Zr2SrPbO6 (Cm, #8) was studied in MACE-MPA-0 (machine-learned potential) (remark: without LO-TO splitting), where its highest optical phonon frequency at Γ equals 732 cm^-1.
Within GGA-PBEsol, Ni3TeO6 (R3, #146) is found to have a formation energy from the elements of -0.86 eV per atom. Measurements on it find a formation enthalpy of -1265 kJ/mol (powder, 298 K, transpiration vapour pressure).
Within rSCAN, ordered W0.5Mo0.5 (Ama2, #40) (remark: doubtful) is found to have an average DOS within approximately ±0.2 eV of the Fermi level of 0.397 states/eV per atom.
Within GGA-PBEsol, NbAl2 (I4/mmm) (at 3 GPa) is found to have an a-axis length of 3.069 Å, a unit-cell parameter c of 10.05 Å, a crystal density of 5.154 g cm⁻³, an avg. NN distance rNN of 2.712 Å, a minimum first-shell distance around Nb of 2.772 Å and a longest Nb–neighbour distance in the first coordination sphere of 3.300 Å.
Within PBE+D3(BJ), ordered W0.75Mo0.25S2 (P-6m2, #187) (+3% biaxial strain parallel to (0001)) is found to have a relative change in the (0001) interplanar spacing of -0.947 %.
vacancy-ordered double perovskite SnCs2I6 (uniaxial strain ∥ [001]: +1%) was studied in r2SCAN meta-GGA (remark: without LO-TO splitting), where its highest optical phonon frequency at Γ equals 159 cm^-1.
Within rev-vdW-DF2, Pt2Co3W5 (P4/mmm, #123) (lattice fixed to that of Fe5Co3Pt2) is found to have an average DOS within approximately ±0.2 eV of the Fermi level of 1.127 states/eV per atom.
VCr3TaN5 (Cm, #8) (uniaxial strain ∥ [010]: +1.2%) was studied in MACE-MPA-0 (machine-learned potential), where its cell volume per atom equals 9.0 Å3/atom.
Within GGA-PBE, CuCrSeTe (P3m1, #156) (uniaxial strain ∥ [0001]: +1.6%) is found to have an average DOS within approximately ±0.2 eV of the Fermi level of 0.231 states/eV per atom, a Fermi-surface average of vF of 3.134 10⁵ m/s, a near-EF spin polarization of 70.91 % and a largest on-site spin moment of 2.837 μ_B.
Within GGA-PBEsol, Sn2CoLi6 (P-62m, #189) is found to have a near-EF spin polarization of -60.14 % and a largest on-site spin moment of 1.392 μ_B.
MnSrO3 (P6_3/mmc, #194) (lattice fixed to that of BaMnO3) was studied in r2SCAN meta-GGA, where its frequency of the lowest Γ-point optical mode (negative values denote imaginary frequencies) equals -93.99 cm^-1.
ZnS (P3m1) (+2.4% uniaxial strain along [1-100]) was studied in GGA-PBEsol, where its cell volume per atom equals 19.4 Å3/atom. Measurements on unstrained ZnS (P63mc) find a volume of 19.81 Å³/atom (diffraction).
TiZrPbSrO6 (F-43m, #216) (+3.6% biaxial strain parallel to (001)) was studied in PET-OMat-S+D3(BJ) (machine-learned potential), where its strain energy Es equals 33.28 meV per atom and its direction-averaged in-plane stress σip (positive for tension) equals 10.44 GPa.
Within DFT-LDA, AgTi (P4/nmm, #129) is found to have an average DOS within approximately ±0.2 eV of the Fermi level of 0.538 states/eV per atom and a Fermi-surface average of vF of 4.358 10⁵ m/s.
Within HSEsol, a two-dimensional structure of TiSeTe is found to have a computed band gap of 0.00 eV.
3C-AlN (+1.6% biaxial strain parallel to (001)) was studied in r2SCAN meta-GGA (remark: without LO-TO splitting), where its highest optical phonon frequency at Γ equals 654 cm^-1. In the lab, AlN (F-43m) shows a highest zone-centre phonon of 646 cm⁻¹ (film, infrared spectroscopic ellipsometry).
Within DFT-LDA, Ni3Au (Pm-3m) is found to have a cell volume per atom of 11.7 Å3/atom.
Within GGA-PBE, In2NAs (P3m1, #156) (+1.5% biaxial strain parallel to (0001)) is found to have a cell volume per atom of 22.6 Å3/atom.
TaNb2TiO8 (Pm, #6) (+2.4% biaxial strain parallel to (010)) was studied in GGA-PBE, where its longest O–neighbour distance in the first coordination sphere equals 2.318 Å and its relative change in the (010) interplanar spacing equals -1.673 %.
Ni2PO5 (I4_1/amd, #141) was studied in r2SCAN meta-GGA, where its net magnetization equals 0.38 Bohr magnetons per atom.
2H-InAs (-1.5% biaxial strain parallel to (0001)) was studied in GGA-PBE, where its strain energy Es equals 5.124 meV per atom and its direction-averaged in-plane stress σip (positive for tension) equals -1.716 GPa.
Within GFN1-xTB (tight binding), GaB4P5 (Cm) (+2.4% shear strain between [001] and [010]) is found to have a hole effective mass mh* harmonically averaged over directions of 0.247 m_0, a strain energy Es of 1.989 meV per atom and a stress in shear of 1.917 GPa.
Within PET-MAD-S 1.6 (machine-learned potential), ordered In0.5Al0.5Sb (P-4m2, #115) (remark: without LO-TO splitting) is found to have a highest optical phonon frequency at Γ of 307 cm^-1.
Gd2O2Te (I4/mmm, #139) (lattice fixed to that of La2O2Te) was studied in PBE0, where its net magnetization equals 2.80 Bohr magnetons per atom.
BaSnN3 (Pm-3m) was studied in GGA-PBE, where its frequency of the lowest Γ-point optical mode (negative values denote imaginary frequencies) equals 115.5 cm^-1.
Pb6Se5Te (P-6m2) was studied in PBE0, where its computed band gap equals 1.73 eV.
Within PBE+U, Gd2Pt6Al3 (R-3c) is found to have a net magnetization of 1.30 Bohr magnetons per atom.
Within GGA-PBE, VCoSi (F-43m) (+3% uniaxial strain along [001]) is found to have a crystal density of 5.692 g cm⁻³, an avg. NN distance rNN of 2.356 Å, a minimum first-shell distance around Co of 2.356 Å, a longest Co–neighbour distance in the first coordination sphere of 2.356 Å and an average strain perpendicular to the loading direction of -0.836 %.
zinc-blende GaSb (F-43m) was studied in GGA-PBEsol (remark: without LO-TO splitting), where its highest optical phonon frequency at Γ equals 220 cm^-1. When it is measured, the highest zone-centre phonon is 225.6 cm⁻¹ (zinc blende, Raman scattering).
Within AM05, ordered Ge0.5Sn0.5O (Imma, #74) is found to have a computed band gap of 0.84 eV.
Within PET-OMat-S+D3(BJ) (machine-learned potential), MnCs2S2 (Ibam, #72) (uniaxial strain ∥ [001]: +1%) is found to have a strain energy Es of 0.405 meV per atom and a uniaxial stress (tension positive) of 0.399 GPa.
Au6Cs4S5 (P31m, #157) (+4.5% biaxial strain parallel to (0001)) was studied in GGA-PBEsol, where its electron band mass equals 0.91 m_0.